Simulation summary

formula  symmetry  case  theory  result  lab value
PbGe3Se4  Pm  -  DD-r2SCANH with spin-orbit coupling  lowest direct band-to-band transition energy minus band gap in DD-r2SCANH 0.43 eV  -
ScAl3N4  Cm  interstitial Ag  r2SCAN  ΔV on adding one Ag atom 22.8 Å^3; change in total magnetization of the cell upon insertion of one Ag atom 1 μB  -
Cu2PSe3  C2/m  -  r2SCAN  elastic shear modulus 27 GPa; E 69 GPa  -
M′-type neodymium tantalate  -  -  r2SCAN  volume per atom 13.2 Å3/atom  NdTaO4 (C2/c): volume 13.06 Å³/atom (diffraction)
Ba6MgHf(BO3)6  R-3  -  BEEF-vdW  theoretical E_gap 4.66 eV  -
CdSnGeAsP  P1  -  HSE06  theoretical min. direct gap 0.88 eV; theoretical E_g (with SOC) 0.00 eV  -
Al16C8TeS7  I-4  -  r2SCANh  theoretical E_gap 2.13 eV  -
Lu4MnS7  Cm  -  HSE06  theoretical min. direct gap 2.08 eV  -
Pb2CdBr6  P-31m  -  r2SCAN+rVV10  compression modulus 17 GPa  -
τ-Hf2Ni21B6  -  -  PBEsol  ΔH_f -0.43 eV atom⁻¹  -
AgHg2GaS4  I-42m  Cl interstitial defect  the study of a defect (r2SCAN, against HSE06's band edges)  ΔH_f of the defect at E_F = E_VBM + E_g/2 in its most favorable growth limit 1.22 eV; midgap interstitial formation energy E_form relative to the elemental phase 0.02 eV  -
Ba8Ca8Mo7TeF56  P1  (10-1) slab  r2SCAN+U  specific surface energy 0.49 J m⁻²  -
Dy2Ni2Hg  Cmmm  -  r2SCAN  calculated density 10.86 g/cm³; energy above the convex hull of competing phases -24 meV/atom; total DOS at the Fermi energy 0.62 per eV per atom  -
cadmium telluride  -  without spin polarization  r2SCAN+rVV10  volume per atom 34.8 Å3/atom  CdTe (F-43m): volume 34.01 Å³/atom (diffraction)
paraelectric lanthanum borogermanate  -  -  an optimally tuned hybrid with spin-orbit coupling  theoretical E_gap 6.93 eV  -
Mo9NiSi6  I-42m  (210) slab, without spin polarization  r2SCAN  workfunction 4.40 eV  -
NbBe8Sn7As16  I-4  -  r2SCANh  magnetic moment per atom 0.03 Bohr magnetons per atom  -
RbNa(OH)2  I4/mcm  -  r2SCAN+rVV10  volume per atom 12.7 Å3/atom  -
AgAu  R-3m  (10-11) slab  r2SCAN  specific surface energy 1.04 J m⁻²  -
Th2RuAl3  P63/mmc  (10-10) surface  r2SCAN  specific surface energy 1.30 J m⁻²  -
Ca3GeO  Pnma  Sc on Ca's site  r2SCAN, against HSE06's band edges  E_C − E_D 0.06 eV; distance of the deepest charge transition level from the closer band edge 0.06 eV  -
rock-salt CaO  Fm-3m  -  r2SCAN+U  ΔH_f -3.29 eV atom⁻¹  formation enthalpy -635.5 kJ/mol (298.15 K)
rhombohedral GST-427  -  -  r2SCAN+D4  theoretical E_gap 0.32 eV  -
MgCdSn2P4  I-4  -  HSE06  theoretical min. direct gap 1.69 eV; theoretical E_g (with SOC) 1.67 eV; calculated density 4.10 g/cm³; energy above the convex hull of competing phases -1 meV/atom  -